Calculated properties

| compound | symmetry | system | theory | remark | result | measured |
|---|---|---|---|---|---|---|
| lead | - | (001)-oriented slab, about 7 Å thick, with Ge for the outermost Pb | BLYP | doubtful | D(E) averaged from about 0.2 eV below to about 0.2 eV above EF 0.964 states/eV per atom | - |
| Au | Fm-3m | (001) surface, 8.2 Å film | PBEsol | - | E_vac − EF 5.19 eV | work function 5.47 eV (fcc, single crystal, (001) face) |
| 3C-silver(111) surface | - | 18.7 Å film | PBE+D3 | - | E_vac − EF 4.44 eV | work function 4.6 eV (single crystal, (111) face, UPS secondary electron cutoff) |
| hcp rhodium metal(10-11) surface | P63/mmc, no. 194 | 10.4 Å film | LDA | - | E_vac − EF 5.47 eV | Rh (phase not stated): work function 4.8 eV (polycrystal, from Richardson plot, thermionic emission) |
| GaAl5N6 | P31m, no. 157 | N-site C (site 2 of 3), 5.56% C | PBE | - | lattice constant a 5.476 Å; length of lattice vector c 5.049 Å; mean distance between the dopant and its 4 nearest neighbours 1.971 Å; relative change in volume per atom 0.995 % | - |
| SnGe4Si7 | P1, no. 1 | neutral Sn-on-Si antisite defect (site 1 of 7), 24-atom cell, from the pure elements | LDA | doubtful: it includes the strain energy of another functional's geometry | formation energy 0.38 eV | - |
| NbTaLi2O6 | R3, no. 146 | Li-site Hg (site 1 of 2), 1 in 8 | PBE | doubtful | net spin magnetisation per cell 0.464 Bohr magnetons; max. atomic spin moment ms 0.126 Bohr magnetons | - |
| ZnCdS2 | R3m, no. 160 | - | PBEsol | - | calculated band gap 1.25 eV | - |
| In3AsSb2 | Cm, no. 8 | neutral Sb monovacancy, under +2.25% of biaxial strain in the (001) plane, 30-atom cell, from the pure elements | PBEsol | doubtful | formation energy 2.31 eV | - |
| diamond (carbon) | - | - | PBE0@PBE | - | calculated band gap 5.92 eV | band gap 5.48 eV (diamond, CVD) |
| bismuth bromide | C2/m, no. 12 | Bi-site Sn, 1 in 8 | PBEsol+D3 | - | net spin magnetisation per cell 1 Bohr magnetons; max. atomic spin moment ms 0.253 Bohr magnetons | - |
| ZrHfN2 | P4/nmm, no. 129 | neutral Hf-on-Zr antisite defect, 32-atom cell, from the pure elements | MACE-MPA-0 (machine-learned potential) | - | formation energy -0.18 eV | - |
| Sn4Se3S5 | - | atomically thin sheet | RPBE+D3 | doubtful: it includes the strain energy of another functional's geometry | alloy formation energy referenced to the corresponding SnSe2 and SnS2 sheets 5.909 meV atom⁻¹ | - |
| Ge2Sb2Se5 | P-3m1, no. 164 | atomically thin sheet, 1 layer | HSE06@PBE | - | calculated minimum vertical band gap 0.954 eV | - |
| In2AlAs2Sb | P3m1 | (11-20) surface, 6.5 Å film | PBEsol | - | EA 4.70 eV | - |
| PtSn2S3Se3 | Cm, no. 8 | - | rVV10 | - | cell volume per atom 23.7 Å³/atom | - |
| Mo2W2S7Se | Cm, no. 8 | S-site Sb (site 4 of 7), 1 in 14 | HSE03 | doubtful | net spin magnetisation per cell 0.002 Bohr magnetons; max. atomic spin moment ms 0.004 Bohr magnetons | - |
| HgMg3S2Se2 | P1 | - | HSE06@PBE | - | calculated band gap 2.36 eV | - |
| potassium hexachlorotantalate(IV) | I4/mmm, no. 139 | - | PBE | - | cell volume per atom 28.5 Å³/atom | K2TaCl6 (Fm-3m): volume 27.72 Å³/atom (293 K, diffraction) |
| CuAlTe2 | R-3m | (11-20) surface, 4.0 Å film | PBEsol | - | average distance from each atom to its closest neighbor 2.465 Å; z_max − z_min of the slab's atomic positions 3.306 Å; shortest interatomic contact 2.406 Å | - |
| K3Cs(110) surface | P4/mmm, no. 123 | 15.1 Å film | PBE+D3(BJ) | - | E_vac − EF 2.28 eV | - |
| rock-salt lithium chloride(110) surface | - | 9.0 Å film | PBE+D3(BJ) | doubtful: it includes the strain energy of another functional's geometry | surface energy γ 0.54 J/m² | - |
| NbTiHf2N4 | Pmmm, no. 47 | neutral Ti-on-Nb antisite defect, 32-atom cell, from the pure elements | SevenNet-l3i5 (machine-learned potential) | - | formation energy -1.43 eV | - |
| LaCeH4 | R-3m, no. 166 | Ce-site Sr, 14.3% Sr | PBEsol | - | lattice constant a 3.895 Å; length of lattice vector c 19.11 Å; mean distance between the dopant and its 8 nearest neighbours 2.483 Å; relative change in volume per atom 1.359 % | - |
| GaInPAs | I212121, no. 24 | - | PBEsol | - | lattice constant a 5.748 Å; b 5.751 Å; length of lattice vector c 11.59 Å | - |
| LiSi2N3(110) surface | Cmc21, no. 36 | 4.6 Å film | PBE0@PBE | - | valence band maximum below the vacuum level 6.45 eV | - |
| rock-salt InN | Fm-3m | neutral N vacancy, 32-atom cell, N-rich | PET-OMat-S (machine-learned potential) | - | formation energy 1.09 eV | - |
| Ba3SrZr2O8 | Amm2 | - | PBEsol | - | enthalpy of mixing ΔH_mix from the I4/mmm end members Sr2ZrO4 and Ba2ZrO4 6.136 meV atom⁻¹ | - |
| B20 RhSi | P213 | (001) surface, 7.1 Å film | HSE06 | - | calculated band gap 0.00 eV | - |
| AlInN2 | P3m1, no. 156 | neutral Al-on-In antisite defect (site 2 of 4), 48-atom cell, from the pure elements | PBE | - | formation energy -3.43 eV | - |
| Sn2BrI3 | P3m1, no. 156 | neutral I-on-Br antisite defect, 24-atom cell | PBE+D3(BJ) | - | calculated maximum gap around the Fermi energy 1.659 eV; calculated electronic gap between occupied and empty levels 1.659 eV | - |
| MoWTa2S8 | Pmm2, no. 25 | neutral O at an interstitial site, 24-atom cell | PBE | doubtful: the cell, or its vacuum, may be too small for this result | D(E) averaged from about 0.4 eV below to about 0.4 eV above EF 0.220 states/eV per atom | - |